1. GaCdInO4 (space group R3m), external pressure of 7.5 GPa: DFT (r2SCAN) cell volume per atom 12.2 Å^3/atom
2. alpha-Bi2O3: MACE-MPA-0 (machine-learned potential) cell volume per atom 17.2 Å^3/atom [experiment: volume = 16.47 Å³/atom (diffraction)]